DFT (PBEsol) gives Si3GeO8 (space group R-3) an E_f of -2.2 eV atom⁻¹.

DFT-LDA gives LaAgCuIn₃ (space group P6̄m2) a V/N of 21 Å³/atom.

r2SCAN+rVV10 gives Sc2Se2Te (space group R-3m) a hole effective mass (harmonic mean over directions) of 0.284 mₑ.

MACE-MPA-0 (machine-learned potential) gives PtCu₂Al (space group P4/mmm) a bulk modulus B_0 of 168 GPa.

DFT (r2SCAN) gives GaInNAs (space group Pmn21) (-2% biaxial strain in the (001) plane) (remark: without LO-TO splitting) a highest optical phonon frequency at Γ of 583 cm-1.

hybrid DFT (HSE06) predicts that Cs₂K₂Cd₄AsP₃ (space group Cm) (remark: doubtful: it includes the strain energy of another functional's geometry) has an energy of mixing ΔE_mix (reference states: CsKCd₂P₂ and CsKCd₂As₂, both in space group P3̄m1) of 2.568 meV per atom.

DFT (r2SCAN) gives Nb₄Au₃ (space group P6/mmm) a density ρ of 12.80 g/cc, a ⟨d_NN⟩ of 2.663 Å, a lattice parameter a of 5.315 Å, a cell length c of 5.105 Å and an average distance from the Au site to its 4 nearest neighbors of 2.657 Å.

hybrid DFT (HSE06) predicts that WTiSi₃C₅ (space group P3m1) has an E_f of 0.0 eV atom⁻¹.

MN15 gives As2S3 (space group Pnma) a calculated direct band gap of 3.188 eV. Measurements on As2S3 (phase not stated) find a smallest direct gap of 2.8 eV (single crystal, absorption).

PET-OMAD-S (machine-learned potential) gives LiLaRhSb (space group F4̄3m) a V/N of 20 Å³/atom.

MACE-MPA-0 (machine-learned potential) gives PbB₂SiO₆ (space group R3̄) a minimum optical phonon frequency ω_min at the Γ point (imaginary modes negative) of 83.22 cm-1.

PET-OMat-S (machine-learned potential) gives IrCu₂Al₄ (space group Cmmm) a bulk modulus B_0 of 132 GPa.

PET-OMat-S (machine-learned potential) predicts that HgCd3Se3Te (space group P3m1) has an E_f of -0.5 eV atom⁻¹.

MS0 predicts that RbTlO (space group R3m) has a calculated direct band gap of 1.777 eV.

AK13 gives Y₂ScInN₄ (space group Pmm2) an average electron effective mass of 0.40 mₑ.

hybrid DFT (HSE06) gives BaMgAsBr (space group P4/nmm) a calculated direct band gap of 2.000 eV, a hole effective mass (harmonic mean over directions) of 0.909 mₑ, a modulus of rigidity (Hill average) of 16.53 GPa, a Hill Young's modulus E_H of 42.55 GPa, a C11 of 60.90 GPa and a C12 of 23.63 GPa.

DFT (PBEsol) gives CaAl2O4 (space group P21/m) a V/N of 10 Å³/atom. As measured, CaAl2O4 (P21/c) has a volume of 12.73 Å³/atom (diffraction).

rev-vdW-DF2 predicts that La₄N₂S₃ (space group C2/c) (remark: doubtful: it includes the strain energy of another functional's geometry) has an E_f of -2.1 eV atom⁻¹.

DFT (PBEsol) gives AuIn₂Ag₂Sb (space group R3̄m) a calculated energy gap of 0.0 eV.

DFT (PBEsol) gives VRuCoSi₃ (space group R3m) (-1% equibiaxial strain in (0001)) a V/N of 14 Å³/atom.

WC gives Ga3AlSb4 (space group P-43m) (at 8 GPa) a V/N of 26 Å³/atom.

MACE-MPA-0 (machine-learned potential) predicts that Hf₃FeCo₂Pt₆ (space group C2/m) has a bulk modulus B_0 of 240 GPa.

MACE-MPA-0+D3(BJ) (machine-learned potential) gives NaIrS2 (space group R-3m) a bulk modulus B_0 of 79 GPa.

hybrid DFT (HSE06) predicts that K2Li2ThO4 (space group C2/m) (remark: without LO-TO splitting) has a highest optical phonon frequency at Γ of 581 cm-1.